Simulation summary

1. NbSn2S6 (P-31m, no. 162), ultrathin sheet, layer count 3: HSE06+D3(BJ) calculated electronic band gap 0.00 eV
2. TiSnSe4 (C2/m), sheet, 2 layers: HSE12 calculated electronic band gap 0.00 eV
3. Pt3Ag2 (R-3m, no. 166), (10-11) facet, film 4.8 angstroms in thickness: vdW-DF-C09 calculated electronic band gap 0.00 eV
4. CdSn4Te5 (I4): HSE12s calculated electronic band gap 0.00 eV
5. Sr4GaBi (C2/c, no. 15), (001) facet, film 12.3 angstroms in thickness: HSE06 hybrid DFT calculated electronic band gap 0.18 eV
6. Pt (Fm-3m, no. 225), (110) facet, film 9.7 angstroms in thickness: HSE06 hybrid DFT calculated electronic band gap 0.00 eV [experimental value: bulk Pt (Fm-3m): band gap = 0 eV (a metal, no gap)]
7. RhCo, thin (110)-oriented layer, ~9 Å thick ({100} of the parent cubic lattice): MS-B86bl calculated electronic band gap 0.00 eV
8. BaGeAsP (I212121, no. 24): CAM-B3LYP calculated electronic band gap 3.25 eV
9. CaC2 (P42/mnm, no. 136): DFT (PBEsol) calculated electronic band gap 1.67 eV
10. Hf2Co2Au (P4/mbm, no. 127), (100) facet, film 10.4 angstroms in thickness: HSE03 calculated electronic band gap 0.00 eV
11. ordered GeSe0.75Te0.25 (P21/m, no. 11), ultrathin sheet, layer count 2: GW (G0W0 from PBEsol) calculated electronic band gap 1.58 eV
12. ordered Sr3Si0.5Ge0.5N3 (R3, no. 146): PBEsol+D3(BJ) calculated electronic band gap 0.30 eV
13. W2S3Se (P21/m), sheet, 1 layer: HSEsol calculated electronic band gap 2.29 eV
14. Cs2KIrH6 (Fm-3m, no. 225), (110) facet, film 9.3 angstroms in thickness: DFT (PBEsol) calculated electronic band gap 1.85 eV
15. C14 Laves phase ScTc2 (P63/mmc): DFT (PBEsol) calculated electronic band gap 0.00 eV [experimental value: band gap = 0 eV (a metal, no gap)]
16. Cs3Al2GaBi3H3 (R3): HSE06 hybrid DFT calculated electronic band gap 0.84 eV